## rhombohedral ordered OsSi0.75Ge0.25 (R3, rhombohedral)
evGW0@PBEsol results
calculated band gap: 0.83 eV

## monoclinic ordered Hf0.5Ti0.5ZrO (Pm, monoclinic)
PBEsol+U results
calculated band gap: 0.00 eV

## orthorhombic Ag2S4SnTi(010) slab (Pmn2_1, orthorhombic), 13.1 Å thick film
HISS results
calculated band gap: 2.16 eV

## monoclinic O4S3SeTe4 (Cm, monoclinic)
HSE06+D3 results
calculated band gap: 2.34 eV

## Pd3Te3Se (Cm)
rev-vdW-DF2 results
calculated band gap: 0.00 eV

## Mo6Ta2W, (100) thin film, slab thickness of about 12 Å, indexed in the ordered cell, Mo atoms nearest the surface replaced with Nb
HSE results
calculated band gap: 0.00 eV

## monoclinic Al2GaLi3S6 (Cm, monoclinic)
vdW-DF3-opt1 results
calculated band gap: 1.68 eV

## orthorhombic Ag2Al4Cu (Imm2, orthorhombic)
GGA-PBEsol results
calculated band gap: 0.00 eV

## tetragonal AlB2N2P (I-4m2, tetragonal)
HSE results
calculated band gap: 2.15 eV

## cubic Al12Ti(001) slab (Im-3, cubic), 7.6 Å thick film
r²SCAN results
calculated band gap: 0.00 eV

## rhombohedral NiPt3(11-20) slab (R-3m, rhombohedral), 8.2 Å thick film
HSE results
calculated band gap: 0.00 eV

## Mn2CoZn (F-43m), (110) surface, 4.0 Å film
HSE results
calculated band gap: 0.00 eV

## tetragonal CuPd2Sc(100) slab (I4/mmm, tetragonal), 10.1 Å thick film
BEEF-vdW results
calculated band gap: 0.00 eV

## tetragonal AgGaHg2S4 (I-42m, tetragonal)
PBE0-1/3 results
calculated band gap: 2.39 eV

## rhombohedral HSe2Ta (R3m, rhombohedral)
HSE12s results
calculated band gap: 2.34 eV

## HgAsP (P3m1), (11-20) surface, 10.5 Å film
r²SCAN results
calculated band gap: 0.00 eV

## orthorhombic CoNbP (Pnma, orthorhombic)
vdW-DF-cx results
calculated band gap: 0.00 eV

## orthorhombic Al2BaO4 (Ama2, orthorhombic)
rMGGAC results
calculated band gap: 4.91 eV
observed: Al2BaO4 (P63): optical gap 6.5 eV (roughly, at 10 K, by ultraviolet excitation spectroscopy, on a powder)

## orthorhombic ordered Rb0.5Cs0.5Au2As (F222, orthorhombic)
HSE results
calculated band gap: 1.57 eV

## trigonal ordered Rb0.5K0.5CdP (P-3m1, trigonal)
HSE results
calculated band gap: 0.98 eV

## trigonal Al2AsB2P3(11-20) slab (P3m1, trigonal), 5.3 Å thick film
PBEsol+D3 results
calculated band gap: 0.21 eV

## tetragonal BiV2 (I4/mmm, tetragonal)
PBEsol+DMFT results
calculated band gap: 0.00 eV

## orthorhombic IrRh(010) slab (Pmmn, orthorhombic), 11.4 Å thick film
HSE results
calculated band gap: 0.00 eV

## tetragonal ordered Cd0.2Zn0.8S0.2Se0.8(100) slab (I-4m2, tetragonal), 8.0 Å thick film
HSE results
calculated band gap: 2.62 eV